First-principles data

According to PBEsol, W2Mo2GeSi7 in P4mm has a K_0 of 220 GPa.
At the PBEsol level, Mo4AuC2As in P-6m2 shows a K_0 of 233 GPa.
According to r2SCAN+D3(BJ), ZrSeTe in P-3m1 has a mass density of 5.883 g/cc, a mean nearest-neighbour (NN) spacing of 2.796 Å, a cell parameter a of 3.865 Å, a lattice parameter c of 13.00 Å and a mean distance between the zirconium site and the 6 closest atoms of 2.796 Å.
According to PBEsol+DMFT, BaCaMo4O8 in Amm2 (+2.4% uniaxial strain along [001]) has a largest persistent d-electron local moment in the paramagnet of 0.791 μ_B, a max. d-shell μ_inst of 1.738 μ_B and a m*/m_band of 2.960.
At the r2SCAN level, Au3NbSeTe3 in R3m shows a cell volume per atom of 30.1 A^3/atom.
At the SevenNet-0 (machine-learned potential) level, Ga2FeAsS3 in Cm (remark: not the ground state) shows a cell volume per atom of 23.1 A^3/atom.
According to OFR2, Ni2AuGa in P4/mmm has a mean Fermi speed of 2.041 10⁵ m/s.
According to MACE-MPA-0 (machine-learned potential), ScTiSnN in P63mc has a G_Hill of 72.87 GPa, a Young's modulus E in the Hill approximation of 178.3 GPa, a c11 of 204.4 GPa, a c12 of 67.20 GPa, a c13 of 52.66 GPa and a c33 of 214.3 GPa.
According to PBEsol, MoRu3 in Pmm2 has a bulk resistivity at room temperature of 15.2 micro-ohm cm.
According to PBEsol, HfZrO4 in Pmn2_1 (-1.5% [100] uniaxial strain) has a cell volume per atom of 9.8 A^3/atom.
According to GW (G0W0 from r2SCAN), AlBNP in Pmc2_1 (+1.5% (100) biaxial strain) (remark: doubtful: the pseudopotential, basis or grid may have caused an error) has a calculated band-gap energy of 1.73 eV.
At the PET-OMAD-S (machine-learned potential) level, YSc5WO12 in P1 (-1% (001) biaxial strain) shows a cell volume per atom of 11.4 A^3/atom.
At the PBE0 level, Sr3VPO8 in R3m (under 5 GPa) shows a cell volume per atom of 12.8 A^3/atom.
According to r2SCAN, RbTlSn2Cl6 in R3 (remark: doubtful: it relaxed to a cell whose proportions differ from the given one's by over 8%) has an E_f of -1.40 eV/atom.
According to PBEsol, BaCaAu2P2 in P-3m1 has a lowest optical phonon frequency at Γ (imaginary shown as negative) of 58.34 1/cm.
According to MACE-MPA-0 (machine-learned potential), TiS in P-6m2 (shear strain of +2.25% between the [1-100] and [0001] directions) (remark: without LO-TO splitting) has a highest Γ-point phonon frequency of 305 1/cm.
According to HSE06, Cs2PuBr3Cl3 in P1 has a largest local magnetic moment (spin contribution) of 4.298 μ_B.
According to rVV10, TiMoS2Te2 in P-6m2 has a DOS within ~0.2 eV of E_F of 0.728 states/eV per atom, a spin polarization near the Fermi level of 30.56 %, a G_Hill of 19.91 GPa, a Young's modulus E in the Hill approximation of 52.14 GPa, a c11 of 112.9 GPa and a c12 of 40.02 GPa.
According to optB88-vdW, rutile SnO2 in P42/mnm (-1.2% uniaxial strain along [100]) has a calculated smallest direct gap of 0.440 eV. In the lab, unstrained SnO2 (rutile, P42/mnm) shows a band gap of 3.8 eV (powder, UV-vis-NIR diffuse reflectance).
At the PBEsol level, TaRh in Pmma (on the lattice of MoRh) (remark: without LO-TO splitting) shows a highest Γ-point phonon frequency of 254 1/cm.
At the PBEsol level, KAgTe in P4/nmm (remark: doubtful) shows a one-third of the trace of the high-frequency dielectric tensor of 7.346 and a mean long-wavelength refractive index of 2.710.
At the r2SCAN+SOC level, Sc2HfZrTi4Sb4 in Amm2 shows an E_f of -0.73 eV/atom.
At the PBEsol level, V2Ir3Mg in P4/mmm shows a DOS within ~0.2 eV of E_F of 0.930 states/eV per atom, a G_Hill of 108.7 GPa, a Young's modulus E in the Hill approximation of 279.4 GPa, a c11 of 399.5 GPa, a c12 of 123.3 GPa and a c13 of 158.6 GPa.
At the PBEsol level, TlGa4AlP6 in P3m1 shows a c13 of 40.33 GPa, a c33 of 162.2 GPa, a c44 of 39.43 GPa, a Poisson's ratio from the Hill-averaged bulk and shear moduli of 0.259, a polycrystalline longitudinal sound velocity of 5.537 km/s and a transverse sound velocity v_t of the polycrystalline aggregate of 3.156 km/s.
According to PET-OMat-S (machine-learned potential), Ag2HgSnS2Se2 in Fmm2 has a K_0 of 45 GPa.
According to WC, PdSn in P63/mmc has a DOS within ~0.2 eV of E_F of 0.482 states/eV per atom and a mean Fermi speed of 8.225 10⁵ m/s.
At the PET-OMAD-S (machine-learned potential) level, VW in Cmme shows a G_Hill of 80.92 GPa, a Young's modulus E in the Hill approximation of 217.3 GPa, a Poisson's ratio from the Hill-averaged bulk and shear moduli of 0.343, a polycrystalline longitudinal sound velocity of 5.004 km/s, a transverse sound velocity v_t of the polycrystalline aggregate of 2.446 km/s and a θ_D from elastic constants of 336.1 K.
At the PBEsol level, Cd3HgSb4As4 in R3m shows a cell volume per atom of 24.4 A^3/atom.
At the PET-OMat-S (machine-learned potential) level, Y4Rh3Pd in P4/mmm shows a c44 of 34.64 GPa, a Poisson's ratio from the Hill-averaged bulk and shear moduli of 0.341, a polycrystalline longitudinal sound velocity of 4.366 km/s, a transverse sound velocity v_t of the polycrystalline aggregate of 2.146 km/s and a θ_D from elastic constants of 261.8 K.
At the HSE06 level, Ba6MgZnS8 in R32 shows an E_f of -2.00 eV/atom.
According to PBEsol, La2Ni3Ge in P-6m2 (+1% biaxial strain in the (0001) plane, other dimensions held) has a DOS within ~0.2 eV of E_F of 0.689 states/eV per atom, an energy difference ΔE with respect to the unstrained lattice of 3.002 meV/atom and a ⟨σ_∥⟩ (tension positive) of 2.391 GPa.
At the r2SCAN+rVV10 level, CuSiO3 in Pmma (remark: not the ground state) shows a cell parameter a of 8.569 Å, a lattice constant b of 2.831 Å, a lattice parameter c of 4.618 Å, a mass density of 4.140 g/cc and a mean nearest-neighbour (NN) spacing of 1.684 Å. Measurements on it find a = 8.774, b = 2.833, c = 4.636 Å (orthorhombic, CuGeO3 type, powder, standard setting, X-ray diffraction, on the paper's own axes).